Calculated properties

In the lab, GaSb (F-43m) shows a density of 5.619 g/cm³ (single crystal, 293 K). In the lab, GaSb (P63mc) shows a band gap of 0.84 eV (nanostructure, monochromated valence EELS onset). Within HSEsol, wurtzite gallium antimonide in P6_3mc, hexagonal is found to have a calculated least direct gap of 0.69 eV, a density of 5.67 g/cm³ and an energy above competing phases of 11 meV/atom.
NiAuIn4 in P4/mmm was studied in DFT (r2SCAN), where its shear modulus equals 33 GPa and its Young's modulus equals 88 GPa.